Computed values

## GdSn2 (#63)
r²SCAN results
volume: 26.8 Å³/atom

## MgCr2O2Cl4 (#14)
r2SCAN+rVV10 results
remark: the magnetic order is undecided
magnetic moment: 0.67 μB/atom

## GaMoO3 (#12)
r2SCAN+U+rVV10 results
largest atomic moment: 1.71 μB
magnetisation: 0.00 T
lead of parallel spins over the best other order: -68 meV per magnetic atom

## CaFe2O4-type BaGd2O4
r²SCAN results
formation energy: -3.48 eV/atom

## NaPbBrF2 (#63)
r2SCAN+rVV10 results
density: 5.86 g/cm³
cohesive energy: 3.80 eV/atom

## CsHgCl3 (P4/mmm)
HSE06 results
magnetic moment: 0.00 μB/atom

## AlMoO4 (Cmmm)
r2SCAN+U results
magnetic moment: 0.00 μB/atom

## PbSnAs2 (P3m1)
r²SCAN results
formation energy: -0.07 eV/atom

## wurtzite cobaltous oxide
r2SCAN+U results
shear modulus: 34.7 GPa
Young's modulus: 96 GPa
measured: CoO (Fm-3m): shear modulus = 72 GPa (polycrystal, 298 K); CoO (cubic, Fm-3m): Young's modulus = 186 GPa (polycrystal, 293 K)

## NaCu2CrCl6 (#148)
PBE results
magnetic moment: 0.30 μB/atom

## niobium(IV) fluoride (NbF4) (#71)
r2SCAN+rVV10 results
formation energy: -3.18 eV/atom

## vanadium trichloride (VCl3) (#148)
HSE06 results
calculated band gap: 2.58 eV
measured: VCl3 (R-3): band gap = 2.08 eV (film, 1 layer, 4.3 K, scanning tunnelling spectroscopy)